high quartz (silica) (uniaxial strain ε = -0.75% along [1-100]) was studied in PET-OMAD-S (machine-learned potential), where its volume equals 13.8 Å³ per atom. As measured, unstrained SiO2 (P6222) has a volume of 13.23 Å³/atom (diffraction).
cubic LaLuAl2O6 (#225) was studied in DFT-r2SCAN, where its volume equals 10.3 Å³ per atom.